compound & space group & system & expt. & method & remark & highest phonon wavenumber at q = 0 (without LO–TO splitting) [1/cm] \\
\hline
tetragonal bismuth oxychloride & - & under 2 GPa & - & PBE+D3(BJ) & without LO-TO splitting & 470 \\
ZrMg & Pm$\bar{3}$m, cubic & - & - & WC & without LO-TO splitting & 277 \\
Y$_{2}$Te$_{2}$S & R$\bar{3}$m, rhombohedral & - & - & r²SCAN+rVV10 & without LO-TO splitting & 241 \\
RuCoNi$_{2}$ & F$\bar{4}$3m, cubic & - & - & SevenNet-l3i5 (machine-learned potential) & without LO-TO splitting & 242 \\
ordered AlAs$_{0.5}$Sb$_{0.5}$ & P$\bar{4}$m2, tetragonal & +3% biaxial strain parallel to (001) & - & LAK & without LO-TO splitting & 344 \\
HfNbFe$_{4}$ & F$\bar{4}$3m, cubic & - & - & SevenNet-0 (machine-learned potential) & without LO-TO splitting & 295 \\
delafossite AgInO2 & R-3m & -2.4% biaxial strain in the (10-10) plane & unstrained AgInO2 (3-layer polytype, R-3m): highest zone-centre phonon = 614 cm⁻¹ (powder, Raman) & PET-OMAD-S (machine-learned potential) & without LO-TO splitting & 634 \\
BeGeP2 & I-42d & +3% uniaxial strain along [001] & - & PET-OMat-S (machine-learned potential) & without LO-TO splitting & 584 \\
CdZnAsI & R3m, rhombohedral & - & - & PBEsol+D3(BJ) & without LO-TO splitting & 262 \\
graphite (C) & P63/mmc & +3% biaxial strain in the (0001) plane, other dimensions held & unstrained C (P63/mmc): highest zone-centre phonon = 1338 cm⁻¹ (polycrystal, UV Raman) & DFT-LDA & without LO-TO splitting & 1391 \\
ordered Ga$_{0.5}$Al$_{0.5}$P & P$\bar{4}$m2, tetragonal & +1% biaxial strain parallel to (001) & - & GGA-PBE & without LO-TO splitting & 419 \\
ordered Ba$_{0.5}$Sr$_{0.5}$Zr$_{0.5}$Ti$_{0.5}$O$_{3}$ & Pmmm, orthorhombic & - & - & MACE-MPA-0 (machine-learned potential) & without LO-TO splitting & 744 \\
GeSi3 & P-4m2 & +3% biaxial strain in the (100) plane & Si0.75Ge0.25 (diamond-type random alloy, Fd-3m): highest zone-centre phonon = 502 cm⁻¹ (film, 300 K, Raman scattering) & GGA-PBE & without LO-TO splitting & 463 \\
ordered Cd$_{0.5}$Zn$_{0.5}$Te & P3m1, trigonal & +0.75% biaxial strain parallel to (0001) & - & GGA-PBE & without LO-TO splitting & 164 \\
Co2HfSi2 & I4/mmm & +1.6% uniaxial strain along [001] & - & PET-OMAD-S (machine-learned potential) & without LO-TO splitting & 509 \\
rock salt cesium bromide & - & (001) plane strained biaxially by -4.5%, remaining dimensions unchanged & unstrained CsBr (Pm-3m): highest zone-centre phonon = 76.39 cm⁻¹ (measured phonon dispersion) & GGA-PBE & without LO-TO splitting & 91 \\
CsPbCl$_{2}$Br perovskite & P4/mmm, tetragonal & -1% axial strain in the [100] direction & - & GGA-PBEsol & without LO-TO splitting & 142 \\
AuZn & Pm$\bar{3}$m, cubic & in the CuZn lattice & - & RPBE & without LO-TO splitting & 212 \\
cubic perovskite lithium barium fluoride & - & - & - & r²SCAN & without LO-TO splitting & 380 \\
Mg$_{3}$Ag$_{2}$S$_{4}$ & P$\bar{4}$3m, cubic & - & - & PBE+D3(BJ) & without LO-TO splitting & 342 \\
InPbTe$_{2}$ & P4/mmm, tetragonal & - & - & MACE-MPA-0 (machine-learned potential) & without LO-TO splitting & 84 \\
HfTe2 & P-3m1 & - & - & vdW-DF-cx & without LO-TO splitting & 183 \\
2H-zinc sulfide & - & starting prototype: wurtzite & ZnS (F-43m): highest zone-centre phonon = 277 cm⁻¹ (Raman scattering at room temperature) & GGA-PBE & without LO-TO splitting & 322 \\
Cu$_{2}$TlSe$_{2}$ & I4/mmm, tetragonal & - & - & PET-OMat-S (machine-learned potential) & without LO-TO splitting & 182 \\